DFT results

Formula; Space group; Method; Result; experiment
LiSbS2; Pnma; r2SCAN+D4; E_form -0.79 eV/atom; -
trigonal Pr₂Mg₇Bi₆; P3m1, trigonal; r2SCAN; V/N 29.9 Å3/atom; -
Fe2UO6; P-31m; r2SCAN; V/N 11.4 Å3/atom; -
half-Heusler ZrRhBi; -; PBE; "density 10.02 g/cm³; signed distance to the hull of all other phases (positive above) -162 meV atom⁻¹; E_coh 5.53 eV/atom"; -
rhombohedral NiPd₂Cu; R3̄m, rhombohedral; r2SCAN; "density 10.48 g/cm³; signed distance to the hull of all other phases (positive above) 52 meV atom⁻¹; E_coh 4.20 eV/atom; DOS at the Fermi level 0.73 per eV per atom"; -
tetragonal SrCoO₂; I4̄2d, tetragonal; r2SCAN+U+rVV10; calculated smallest direct band-gap energy E_g,dir 2.96 eV; -
RbTaF6; Fm-3m; r2SCAN; E_form -3.50 eV/atom; -
trigonal BaSr₂Al₂HfO₈; P3̄, trigonal; HSE06; E_form -3.18 eV/atom; -
cubic CaHfF₆; -; PBE0; E_form -4.06 eV/atom; -
rhombohedral KMg₂Zn₂P₃; R3̄m, rhombohedral; r2SCAN+rVV10; "density 3.04 g/cm³; signed distance to the hull of all other phases (positive above) -27 meV atom⁻¹; E_coh 2.97 eV/atom"; -
monoclinic Li₃FeO₄; C2/m, monoclinic; r2SCAN+U; magnetization M 0.00 Bohr magnetons per atom; -
rhombohedral LiLa₂OsO₆; R3̄, rhombohedral; r2SCAN; E_form -2.71 eV/atom; -
tetragonal Bi₃O₄I; P4/mmm, tetragonal; r2SCAN+D4; E_form -1.26 eV/atom; -
(N2O)(Br2); P21; r2SCAN+rVV10; V/N 22.7 Å3/atom; -
MgP2O5F2; Fdd2; PBE; V/N 27.8 Å3/atom; -
monoclinic CoF₃; C2/c, monoclinic; a study of an altermagnet's splitting in HSE06 (with r2SCAN+U's k-mesh correction); average altermagnetic spin splitting (HSE06) 0.049 eV; -
hexagonal ScNiSi; P6̄m2, hexagonal; r2SCAN; V/N 14.9 Å3/atom; ScNiSi (Pnma): volume 14.81 Å³/atom (diffraction)
orthorhombic MnZn₃; C222, orthorhombic; PBE; E_form 0.16 eV/atom; -
orthorhombic Ca₄Y₈Co₅Bi; Immm, orthorhombic; r2SCAN; E_form -0.10 eV/atom; -
cubic Na₂CrOsO₆; Fm3̄m, cubic; r2SCAN; calculated energy gap 0.00 eV; -
La2Pt2Bi; P4/mbm; r2SCAN; "density 11.41 g/cm³; E_coh 5.49 eV/atom; DOS at the Fermi level 0.515 per eV per atom"; -
cubic Ba₃MgS₄; I4̄3m, cubic; r2SCAN; "density 4.30 g/cm³; E_coh 4.53 eV/atom"; -
IrAu4Zn5; P4/m; r2SCAN; V/N 15.2 Å3/atom; -
B2 KCl; Pm3̄m, cubic; a fit to the RPA's screening (on r2SCAN's bands); inverse screening radius 1.34 Å⁻¹; -
cubic CaCuH₃; Pm3̄m, cubic; the RPA on formation and cohesion (on PBE's orbitals); "RPA-calculated E_form -0.26 eV/atom; cohesive energy E_coh from ACFDT-RPA 2.61 eV/atom"; -
orthorhombic RbMnFeS₃; Pnna, orthorhombic; r2SCAN; "density 3.24 g/cm³; signed distance to the hull of all other phases (positive above) 34 meV atom⁻¹; E_coh 3.96 eV/atom"; -
hexagonal GdHg₆In; P6₃/mmc, hexagonal; r2SCAN; V/N 25.1 Å3/atom; -
tetragonal U₂RuN₂; I4/mmm, tetragonal; r2SCAN; "maximum magnetic moment on an individual atom 1.57 μ_B; saturation magnetic polarisation J_s 0.59 T; magnitude of the spin polarisation of the Fermi-level density of states 80 %"; -
(100) L10 TaIr surface; -; r2SCAN; surface energy per unit area 3.09 J/m^2; -
Na2CuFe3O8; P2; r2SCAN; V/N 11.8 Å3/atom; -
sulvanite Cu₃NbTe₄; -; r2SCAN; signed distance to the hull of all other phases (positive above) -101 meV atom⁻¹; -
monoclinic VCoB₈; P2/m, monoclinic; r2SCAN; "maximum magnetic moment on an individual atom 0.46 μ_B; saturation magnetic polarisation J_s 0.06 T; magnitude of the spin polarisation of the Fermi-level density of states 27 %; energy advantage of parallel spin alignment over the best alternative arrangement 11 meV per magnetic atom"; -